{"formula": "Ta2Cu3", "sg": "P4/nmm", "xc": "LDA", "formation energy [eV/atom]": 0.08}
{"formula": "LaSb", "sg": "P4/mmm", "xc": "PET-OMat-S (machine-learned potential)", "formation energy [eV/atom]": -1.06, "experimental value": "LaSb (Fm-3m): formation enthalpy -261.1 kJ/mol (300 K, direct-reaction isoperibol calorimetry)"}
{"formula": "orthorhombic BFe", "sg": "Cmcm", "case": "ε_[010] = +1%, uniaxial", "xc": "PBEsol", "net magnetic moment [μB/atom]": 0.58, "experimental value": "unstrained BFe (Pnma): saturation moment per atom 0.56 μB (extrapolated to 0 K)"}
{"formula": "rhombohedral Al₇AsP₂Sb₄", "sg": "R3m", "xc": "HLE17", "calculated smallest direct gap [eV]": 0.843}
{"formula": "tetragonal Ag₁₂Ga₃Sn", "sg": "P4/mmm", "xc": "HSE06", "volume [Å³/atom]": 17.8}
{"formula": "Y5Zn3", "sg": "P63/mcm", "xc": "PBEsol", "volume [Å³/atom]": 24.6}
{"formula": "rhombohedral Mo₆Ta", "sg": "R3̄m", "xc": "PET-MAD-S 1.6 (machine-learned potential)", "bulk modulus [GPa]": 175}
{"formula": "orthorhombic Cs₂PdS₂", "sg": "Immm", "xc": "r2SCAN", "density [g/cm³]": 4.925, "mean distance to the nearest neighbour [Å]": 2.856, "lattice constant a [Å]": 3.717, "lattice constant b [Å]": 7.566, "lattice constant c [Å]": 10.46, "mean distance from the S site to its 2 nearest neighbours [Å]": 2.402}